Cd2S3Se2Zn3 (space group R3m, no. 160) (+3% strain along [0001], no Poisson relaxation) was studied in r²SCANh, where its calculated Eg^dir equals 2.124 eV.
Within PBEsol, Cd3HgS3Se (space group P3m1, no. 156) (remark: doubtful: the gap is so narrow that the bands may be crossed or inverted) is found to have a calculated Eg^dir of 0.017 eV.
Within PBE+D3(BJ), Mo2Se3Te (space group P3m1, no. 156) (biaxial ε∥ = -1.6%, (0001) plane) is found to have a calculated Eg^dir of 1.177 eV. In the lab, Mo2Se3Te (alloy, P63/mmc) shows an optical gap of 1.42 eV (1 layer, photoluminescence peak).
rhombohedral perovskite AlLaO3 (biaxial ε∥ = +1%, (0001) plane) was studied in PBE+D3, where its calculated Eg^dir equals 3.985 eV. In experiments on unstrained AlLaO3 (perovskite, R-3c), the band gap is 5.6 eV.